First-principles data

| Formula | Space group | System | Method | Remark | Result | experiment |
|---|---|---|---|---|---|---|
| SrCuAlSi2 | I-4m2 | - | v2-sregTM | - | density of states within about 0.2 eV of the Fermi energy 0.249 states/eV per atom | - |
| Ta3Ag | Pm-3n | - | r2SCAN | - | cell volume per atom 17.8 A^3/atom | - |
| rubidium orthovanadate | P-43m | - | PBEsol | - | bulk modulus 35 GPa | - |
| MgTiRhGa | F-43m | - | HSE06 | - | calculated direct gap Eg,dir 1.834 eV | - |
| BeCd4Se5 | I-4 | - | PET-OMat-S+D3(BJ) (machine-learned potential) | - | G_VRH 19.24 GPa; Young's modulus E in the Hill approximation 51.66 GPa; elastic stiffness constant C11 74.77 GPa; elastic stiffness constant C12 41.04 GPa; elastic stiffness constant C13 47.04 GPa; elastic stiffness constant C33 72.03 GPa | - |
| In2GaN3 | P-3m1 | -2% biaxial strain parallel to (0001) | PBEsol | - | cell volume per atom 11.2 A^3/atom | - |
| BaGa4Ge3 | P4/mmm | - | HSE06 | - | density of states within about 0.2 eV of the Fermi energy 0.230 states/eV per atom | - |
| K2YBiS4 | P2/m | +0.75% uniaxial strain along [100] | r2SCAN | - | elastic strain energy 0.352 meV per atom; uniaxial stress σ (positive in tension) 0.567 GPa | - |
| Ti8Mo2NiPt | I4/mmm | -1.5% biaxial strain parallel to (100) | PBEsol | - | cell volume per atom 15.1 A^3/atom | - |
| KCsAl2Si2 | P4mm | - | HSE06 | - | calculated E_gap 0.00 eV | - |
| Pb2CdSnTe4 | R3m | +2% uniaxial deformation along [0001] | LDA | - | min. optical phonon freq. at Γ (imag. as negative) 35.92 cm⁻¹ | - |
| NbSi | Pnma | - | r2SCAN+rVV10 | doubtful: it includes the strain energy of another functional's geometry | formation energy per atom -0.60 eV per atom | - |
| cubic perovskite barium ruthenium trioxide | - | - | LDA | doubtful | density of states within about 0.2 eV of the Fermi energy 0.805 states/eV per atom; largest on-site spin moment 0.443 Bohr magnetons | - |
| Pb5Si2C | Cmm2 | - | HSE06 | - | calculated E_gap 0.00 eV | - |
| AuIn3 | Pmm2 | - | SCAN+rVV10 | - | calculated E_gap 0.00 eV | - |
| LiBaScP2 | I-4m2 | - | r2SCAN | - | formation energy per atom -1.31 eV per atom | - |
| Zr2Rh2AsP | P-4m2 | - | r2SCAN | - | min. optical phonon freq. at Γ (imag. as negative) 132.3 cm⁻¹; orientationally averaged electronic relative permittivity εr,∞ 15.07; orientationally averaged refractive index in the long-wavelength limit 3.882 | - |
| zircon gadolinium orthovanadate | - | - | PBEsol+SOC | - | largest on-site spin moment 6.742 Bohr magnetons; largest orbital moment magnitude on any atom 0.013 Bohr magnetons | - |
| La2Fe2Al2C | C2/m | - | PBEsol | - | min. optical phonon freq. at Γ (imag. as negative) 102.3 cm⁻¹ | - |
| NbVNi2 | Imma | - | MS-PBEl | - | cell volume per atom 13.1 A^3/atom | - |
| Ga5AlAs6 | P3m1 | - | r2SCAN | without LO-TO splitting | highest phonon wavenumber at q = 0 (without LO–TO splitting) 376 cm⁻¹ | - |
| mercury(II) telluride | P63/mmc | - | r2SCAN | - | cell volume per atom 28.8 A^3/atom | HgTe (F-43m): volume = 33.85 Å³/atom (diffraction) |
| CdCu2Zn2Se5 | R3m | - | HSE06 | - | density of states within about 0.2 eV of the Fermi energy 0.403 states/eV per atom | - |
| Hf3Ir2Cu | P4/mmm | - | PBEsol | - | cell volume per atom 16.9 A^3/atom | - |